r2SCAN meta-GGA predicts that a ZnGa$_2$Ge$_3$Te$_2$(201) slab [C2] has an ionization potential of 5.03 eV.
HSE06 hybrid DFT gives Ca2In2O5 [Pnma] an n-type Fermi surface complexity factor N$_v$*K* from HSE06 of 1, an effective mass m* of electrons along the axis of smallest mass from the HSE06 hybrid functional of 0.36 m0, a HSE06 conduction-band effective mass in the heavy-mass direction of 0.40 m0, a minimum same-k energy spacing from the lowest conduction band to the next near the conduction band minimum in HSE06 of 0.72 eV, an assured electron Fermi-surface complexity factor N$_v$*K* at the HSE06 level of 1 and an assured HSE06 electron DOS effective mass of 0.37 m0.
r2SCAN meta-GGA predicts that ZrTaC2 [R-3m] has a Wulff shape elongation of 1.01, an equilibrium crystal shape (ECS) flatness of 1, a percentage of total facet area from the dominant form in the equilibrium morphology of 100 %, a surface energy weighted by Wulff facet area fractions of 1.665 J/m^2, a formation energy of a 5 nm nanoparticle of -0.712 eV/atom and a Wulff shape sphericity Ψ of 0.81.
r2SCAN meta-GGA predicts that magnesium zirconium carbide (MgZr$_{36}$C$_{24}$) [R$\bar{3}$] (nonmagnetic calculation) has an E$_f$ of -0.77 eV/atom.
r2SCAN meta-GGA predicts that a (20$\bar{2}$1)-oriented surface of zirconium oxide (Zr$_6$O) [P$\bar{3}$1m] has a workfunction of 3.25 eV.
r2SCANh predicts that titanium osmium sulfide (Ti$_{15}$OsS$_{32}$) [C2/m] (remark: the magnetic order is undecided) has a highest magnetic moment on any atom of 1.04 Bohr magnetons and a volume magnetization μ$_{0M}$ of 0.02 T.
r2SCAN+U predicts that MgNi$_8$Co$_3$(PO$_4$)$_8$ [P1] (remark: the magnetic order is undecided) has a net magnetization of 0.06 μB per atom.
r2SCAN meta-GGA gives a B20 RuSi(210) slab a γ$_{surf}$ of 2.46 J/m^2.
HSE06 with spin-orbit coupling gives intermetallic Ca$_5$Al$_2$Bi$_6$ [Pbam] a computed band-gap energy of 0.00 eV.
HSE06 hybrid DFT predicts that magnesium indium selenide (Mg$_3$In$_2$Se$_6$) [Cc] has a computed band-gap energy of 2.39 eV.
a hydrogen-like model (on r2SCAN's band mass) predicts that an Ag interstitial in scandium indium oxide (Sc$_2$In$_4$O$_9$) [P$\bar{3}$c1] (remark: a hydrogen-like estimate) has a donor transition level below the conduction band minimum of 0.02 eV.
r2SCAN meta-GGA predicts that an intermetallic PrMg$_2$Ni$_8$Pd(01$\bar{1}$5) slab [R$\bar{3}$m] has a γ$_{surf}$ of 1.70 J/m^2.
r2SCAN meta-GGA predicts that SrAl$_2$SiO$_3$N$_2$ [P2$_1$2$_1$2$_1$] has a bulk modulus K of 122 GPa.
HSEsol predicts that Pb11MgSn4Te16 [Cm] has a net magnetization of 0.00 μB per atom.
r2SCAN meta-GGA predicts that scandium iron carbide (Sc$_3$FeC$_4$) [Immm] has a net magnetization of 0.00 μB per atom.
a learned potential (on structures that it relaxed and DFT didn't) predicts that Fe$_2$B$_2$O$_5$ [P$\bar{1}$] (ion: Li, by: interstitial, directions: 1) has a lithium interstitial migration energy along the most favorable pathway (machine-learning potential) of 0.34 eV.
r2SCAN meta-GGA gives Ag$_{16}$Hg$_7$Ge$_8$NbS$_{32}$ [P1] (remark: the magnetic order is undecided) a net magnetization of 0.02 μB per atom.
r2SCAN meta-GGA gives La$_4$Te$_3$S [R$\bar{3}$m] a G-modulus of 28 GPa and a modulus of elasticity of 73 GPa.
r2SCAN meta-GGA gives Cs$_4$OBr$_2$ [I4/mmm] a bulk modulus K of 13 GPa.
r2SCAN+rVV10 gives lanthanum bismuth sulfide (La$_4$BiS$_3$) [I4/mmm] an atomic volume of 28.2 Å^3/atom.
the study of doping limits (r2SCAN, against HSE06's band edges) gives monoclinic InGaO$_3$ a p-type doping limit above the VBM of 0.85 eV.
r2SCAN meta-GGA predicts that intermetallic La$_2$MgCo$_2$ [Cmmm] has a highest magnetic moment on any atom of 1.60 Bohr magnetons, a volume magnetization μ$_{0M}$ of 0.00 T, an absolute value of the spin polarization at E$_F$ of 0.00 % and a min(E$_{non}$-FM) − E$_{FM}$ of -27 meV per magnetic atom.
r2SCAN meta-GGA predicts that a (110)-oriented surface of farringtonite (Mg$_3$(PO$_4$)$_2$) has an ionization potential of 7.22 eV.
r2SCAN meta-GGA gives the (01-12) surface of corundum-type In2O3 [R-3c] (remark: with the H2O split) an adsorption energy of H$_2$O at a cation site of -1.30 eV and a H$_2$O adsorption energy minus NH$_3$ adsorption energy on a metal/metalloid cation of -0.04 eV.
r2SCAN+rVV10, harmonic gives thallium gallium selenide (TlGaSe$_2$) [I4/mcm] a lowest Γ-point optical phonon frequency (r2SCAN, negative if imaginary) of 19 1/cm, a highest q = 0 phonon frequency from the analytic part of the r2SCAN dynamical matrix of 276 1/cm, a minimum r2SCAN phonon frequency at cell-doubling zone-boundary points (negative if imaginary) of 15 1/cm, a largest imaginary phonon frequency (r2SCAN, given as negative, 0 if none) of 0 1/cm, a r²SCAN maximum phonon frequency ω$_{max}$ of 276 1/cm and a mean phonon wavenumber at the r²SCAN level of 121 1/cm.
r2SCAN meta-GGA predicts that orthorhombic perovskite CaTiO$_3$ (nonmagnetic calculation) has an E$_f$ of -3.45 eV/atom. In the lab, CaTiO3 (orthorhombic perovskite, Pnma) shows a formation enthalpy of -1660.6 kJ/mol (298 K).
r2SCAN meta-GGA predicts that niobium manganese silicide (NbMnSi) [P$\bar{6}$2m] has an atomic volume of 14.4 Å^3/atom. In experiments on NbMnSi (P-62m), the volume is 14.07 Å³/atom (diffraction).
r2SCAN meta-GGA predicts that scandium palladium telluride (Sc$_7$Pd$_2$Te$_2$) [Imm2] has an E$_f$ of -0.85 eV/atom.
HSE06 hybrid DFT predicts that CO$_2$ [P4$_2$/mnm] has a computed band-gap energy of 8.30 eV.
r2SCAN+rVV10 predicts that a (310)-oriented surface of hafnium zirconium germanide (HfZr$_2$Ge$_2$) [P4/mbm] has a γ$_{surf}$ of 2.20 J/m^2.
r2SCAN+rVV10 predicts that intermetallic Li$_2$PdSn [F$\bar{4}$3m] has a surface energy weighted by Wulff facet area fractions of 1.013 J/m^2, an equilibrium crystal shape (ECS) flatness of 1, a Wulff shape elongation of 1, a Wulff shape sphericity Ψ of 0.95 and a formation energy of a 5 nm nanoparticle of -0.458 eV/atom.
r2SCAN meta-GGA gives the (102) surface of Rh2CdSi [P4/mmm] a workfunction of 4.82 eV.